First-principles data

SrMgGe in Pnma by GW (G0W0 from r²SCAN) → calculated direct band gap 0.416 eV
ZnIn<sub>2</sub>Se<sub>4</sub> in P-42m by DFT-HSE06 → calculated band gap 1.85 eV [expt.: ZnIn2Se4 (phase not stated): band gap = 1.82 eV (one of three discrepant reported values)]
Ag<sub>4</sub>Cu, (0001) film, about 11 Å thick ({111} on the underlying cubic axes) by DFT-HSE06 → electron work function 4.46 eV
ZrInTe in P4/nmm by DFT-r2SCAN → unit-cell parameter a 4.035 angstrom, c 8.967 angstrom
In<sub>2</sub>GaTe<sub>3</sub> in I4/mmm, (100) surface, 6.4 Å film by DFT (LDA) → electron work function 4.85 eV
Ti<sub>3</sub>TaGa<sub>2</sub>C<sub>2</sub> in P3m1, (11-20) surface, 7.6 Å film by DFT (LDA) (remark: doubtful: it includes the strain energy of another functional's geometry) → specific surface energy 2.94 J m-2
Rh2Al3 in P-3m1, (10-10) surface, 10.8 Å film by DFT-r2SCAN → specific surface energy 2.07 J m-2
GaAl<sub>3</sub>PAs<sub>3</sub> in P3m1 by DFT-r2SCAN → unit-cell parameter a 3.969 angstrom, c 13.06 angstrom
Mg<sub>2</sub>SnGeN<sub>4</sub> in Pmn2<sub>1</sub>, copper atom occupying a magnesium lattice site, 1 in 8 by DFT-HSE06 → calculated electronic gap between occupied and empty levels 2.194 eV, M<sub>tot</sub> per cell 1 μ_B, max. atomic spin moment m<sub>s</sub> 0.645 μ_B
La<sub>2</sub>AuGe in Fm-3m, (110) surface, 7.9 Å film by optPBE-vdW → near-Fermi-level density of states (DOS, window half-width ≈ 0.2 eV) 1.041 states/eV per atom
Sc<sub>4</sub>CSeS<sub>2</sub> in I4/mmm by BLYP (remark: doubtful: it includes the strain energy of another functional's geometry) → E<sub>form</sub> -1.52 eV per atom
CuGa<sub>4</sub>Al in I4/mcm by DFT-r2SCAN → E<sub>form</sub> 0.00 eV per atom
Ag<sub>6</sub>Al in I4/mmm, (101) surface, 8.7 Å film by DFT-HSE06 → electron work function 4.07 eV
CsKTeCl<sub>4</sub>I<sub>2</sub> in I-4m2 by DFT-r2SCAN → median ħω of optical transitions 4.961 eV, mixing energy relative to Cs<sub>2</sub>TeCl<sub>4</sub>I<sub>2</sub> and K<sub>2</sub>TeCl<sub>4</sub>I<sub>2</sub> in the I4/mmm structure 4.668 meV atom⁻¹
RhPtGe in F-43m, nickel atom occupying a rhodium lattice site, 1 in 8 by DFT-HSE06 → near-Fermi-level density of states (DOS, window half-width ≈ 0.4 eV) 0.260 states/eV per atom
ordered Zr<sub>0.5</sub>Ti<sub>0.5</sub>B<sub>2</sub> in P6/mmm by DFT (LDA) → near-Fermi-level density of states (DOS, window half-width ≈ 0.2 eV) 0.127 states/eV per atom
BaMgCu in P4/nmm, (100) surface, 6.5 Å film by PET-MAD-S 1.6 (machine-learned potential) → specific surface energy 0.67 J m-2
Zr4RuRh in P4/mmm, (110) surface, 9.3 Å film by DFT-r2SCAN → near-Fermi-level density of states (DOS, window half-width ≈ 0.2 eV) 0.884 states/eV per atom
LaVO3 in Pnma, (100) surface, 11.0 Å film by DFT-HSE06 (remark: not the ground state; doubtful) → calculated band gap 1.90 eV [expt.: bulk LaVO3 (Pnma): optical gap = 1.1 eV (at an unstated temperature)]
Ta3TiVC5 in I4mm, neutral Ta vacancy (site 3 of 3), 50-atom cell, from the pure elements by DFT-HSE06 (remark: doubtful: it includes the strain energy of another functional's geometry) → formation energy E<sub>f</sub> 4.53 eV
ZrNbSi in Pnma by PET-OMAD-S (machine-learned potential) → atomic volume 17.6 Å^3/atom
PtBiSe in Pmn2<sub>1</sub> by DFT-r2SCAN (remark: doubtful: the average over energy may be far from the value at the Fermi level itself, and can even change the other way) → near-Fermi-level density of states (DOS, window half-width ≈ 0.4 eV) 0.445 states/eV per atom
BiSeBr, sheet by DFT-HSE06 (remark: doubtful) → CBM depth below vacuum 4.48 eV
Y<sub>2</sub>PdCuAl<sub>4</sub> in Amm2 by AM05 → near-Fermi-level density of states (DOS, window half-width ≈ 0.2 eV) 0.306 states/eV per atom